CuVO3 (Cm) / B3PW91 / calculated minimum direct band gap: 2.476 eV
CaBa3Te4 (Cmmm) / mBEEF / calculated minimum direct band gap: 2.289 eV
BiNa5F8 (C2/m), constrained to the Ag5BiF8 lattice / HSE / calculated minimum direct band gap: 6.140 eV
chalcopyrite AlCuSe2 (I-42d), +2.25% uniaxial strain parallel to [110] / LAK / calculated minimum direct band gap: 1.821 eV; vs measured: unstrained AlCuSe2 (I-42d): band gap 2.65 eV